Calculated properties

Hf₂Ru (No. 123), (1 1 0) face, 4.5 Å thick film / vdW-DF3-opt1 / WF: 4.1 eV
Ta5Sn (Cmmm), (010) surface, 20.5 Å film / MS-B86bl / WF: 4.8 eV
ZrRu₂Si₂ (No. 139), (1 0 0) face, 4.1 Å thick film / HISS / WF: 5.0 eV
YAgSn (No. 186), (101̄0) face, 4.0 Å thick film / DFT (PBEsol) / WF: 4.2 eV
YSc₄ (No. 139), (1 1 0) face, 9.3 Å thick film / rMS-RPBEl / WF: 2.6 eV
BaIr (No. 166), (112̄0) face, 6.5 Å thick film / DFT (r2SCAN) / WF: 2.2 eV
LaNiCuGa (R3m), (11-20) surface, 6.3 Å film / DFT (PBEsol) / WF: 3.6 eV
CrPdAs (Pnma), (010) surface, 3.8 Å film / r²SCAN+rVV10 / WF: 4.7 eV
TiNb₂Mo₃ (No. 35), (0 1 0) face, 9.0 Å thick film / r²SCAN+D3(BJ)-ATM / WF: 4.6 eV
ordered ZrIn₀.₅Al₀.₅ (No. 119), (1 0 0) face, 6.2 Å thick film / BLYP / WF: 3.4 eV
ordered Sn₁.₅Ge₂.₅C (No. 44), (1 0 0) face, 7.7 Å thick film / rev-vdW-DF2 / WF: 4.2 eV
diyttrium carbide (No. 164), (112̄0) face, 8.9 Å thick film / DFT (r2SCAN) / WF: 2.9 eV [expt.: Y2C (R-3m): work function = 2.9 eV (polycrystal, photoelectron spectroscopy)]
LuIrSn (No. 189), (101̄0) face, 12.9 Å thick film / HSE12 / WF: 3.9 eV
MnAl₃, (100) surface slab, around 9 angstroms thick, outermost aluminum swapped out for gallium / DFT (PBEsol) / WF: 4.1 eV
Cs₂CuMnCl₆ (No. 139), (1 0 0) face, 14.4 Å thick film / r²SCAN+rVV10 / WF: 5.8 eV
ZrTi4Ir (C2/m), (010) surface, 9.0 Å film / HSE12 / WF: 4.2 eV